Calculated properties

| compound | space group | case | method | remark | result | measured |
|---|---|---|---|---|---|---|
| berlinite aluminum orthophosphate | - | (0001)-plane biaxial strain: +2% | mBJ | - | theoretical band gap 8.30 eV | unstrained AlPO4 (phase not stated): optical gap 8.1 eV |
| Bi₂FeAlO₆ | No. 148 | biaxially strained by +2% in the (0001) plane, cell otherwise fixed | PBEsol | - | largest spin moment on one atom 3.939 μB | - |
| Ta2NbC3 | Immm | - | LAK | - | theoretical band gap 0.00 eV | - |
| AgAlMo2O8 | P2/c | - | r²SCAN | - | volume 11.4 Å³ per atom | - |
| Ru2RhPt | P3m1 | - | PBEsol | - | density of states within about 0.2 eV of the Fermi level 1.229 states/eV per atom | - |
| Sc₂Ge₂Te₅ | No. 156 | ordered, space group P3m1, 36% unlike pairs | PET-OMAD-S (machine-learned potential) | doubtful: it includes the strain energy of another functional's geometry | formation energy -0.67 eV per atom | - |
| InAlPSb | No. 156 | - | HSE06 | - | theoretical band gap 0.79 eV | - |
| ordered Ge₀.₇₅Si₁.₂₅C | No. 6 | (100)-plane biaxial strain: +1.6% | r²SCAN | - | volume 13.9 Å³ per atom | - |
| rocksalt lithium chloride | No. 225 | (110)-plane biaxial strain: +3% | MACE-MPA-0 (machine-learned potential) | - | energy relative to the unstrained cell 7.405 meV/atom; mean in-plane stress, positive in tension 2.160 GPa | - |
| Ba₂BiTaO₆ | No. 87 | ε_[001] = -1.2%, uniaxial | PET-OMAD-S (machine-learned potential) | without LO-TO splitting | highest zone-center phonon 769 cm⁻¹ | - |
| BaAu₅ | No. 191 | - | PBE | - | volume 22.8 Å³ per atom | volume 21.23 Å³/atom (diffraction) |
| antifluorite potassium hexachlorostannate(IV) | - | ε_[111] = +1%, uniaxial | PET-OMat-S (machine-learned potential) | - | volume 30.1 Å³ per atom | unstrained K2SnCl6 (Fm-3m): volume 27.45 Å³/atom (diffraction) |